Calculated properties

Q: What does MACE-MPA-0 (machine-learned potential) give for Sr₂NbTiO₆ [P4/mmm]?
A: The shear modulus (Hill average) is 90.19 GPa, the Young's modulus (Hill average) is 230.5 GPa, the elastic constant C11 is 331.1 GPa, the elastic constant C12 is 92.76 GPa, the elastic constant C13 is 97.52 GPa and the elastic constant C33 is 318.7 GPa.

Q: What does MACE-MPA-0 (machine-learned potential) give for GaAlO₃ [R3c]?
A: The volume is 9.3 Å³/atom.

Q: What does PBE+U give for Pb₂CaFeO₄ [Pmmm]?
A: The net moment is 0.50 μB/atom.

Task: estimate the PBE+D3(BJ) result for Bi₂SbSe₃ [P3m1] (+2% (0001) biaxial strain, out-of-plane dimension fixed).
Answer: theoretical band gap 0.00 eV

Q: What does PBEsol give for WTa₅Cr₂N₈ [C2/m]?
A: The density is 13.66 g/cm³, the mean distance to the nearest neighbour is 2.142 Å, the lattice constant a is 9.802 Å, the lattice constant b is 5.732 Å, the lattice constant c is 5.647 Å and the β of the conventional cell is 90.06 °.

Q: What does PBE give for CoNiCu [P3m1] (-0.8% [112̄0] uniaxial strain)?
A: The density of states within about 0.2 eV of the Fermi level is 1.116 states/eV per atom, the mean Fermi velocity is 2.925 10⁵ m/s, the spin polarisation near the Fermi level is -69.11 %, the largest spin moment on one atom is 1.663 μB, the energy relative to the unstrained cell is 0.540 meV/atom and the uniaxial stress, positive in tension is -1.885 GPa.

Q: What does PBE+D3(BJ) give for SnPt3Se8 [C2/m] (-1% biaxial strain in the (100) plane)?
A: The volume is 21.0 Å³/atom.

Task: estimate the PBE result for wurtzite cadmium telluride [P6₃mc].
Answer: theoretical band gap 0.82 eV
Experiment gives CdTe (P63mc) a band gap of 1.47 eV (film, UV-Vis absorption).

Q: What does HSE06 give for GeSiAs2O [Cc]?
A: The theoretical band gap is 1.43 eV.

Task: estimate the MACE-MPA-0 (machine-learned potential) result for Al (aluminum).
Answer: longitudinal speed of sound in a polycrystal 6.599 km/s, transverse speed of sound in a polycrystal 3.183 km/s and elastic Debye temperature 418.7 K
Measurements on it find a longitudinal speed of sound of 6.42 km/s (approximate), a transverse speed of sound of 3.04 km/s (polycrystal, 295 K) and a Debye temperature of 394 K (fcc, mean value).

Q: What does PBEsol give for In₂NP [Pmc2₁] (-2% [100] uniaxial strain) (remark: without LO-TO splitting)?
A: The top optical phonon is 514 cm-1.

Q: What does rigid-ion Morse (force field) give for ordered Mg₀.₅Zn₀.₅O [P3m1] (+1% biaxial strain parallel to (0001))?
A: The energy relative to the unstrained cell is 1.000 meV/atom and the mean in-plane stress, positive in tension is 1.317 GPa.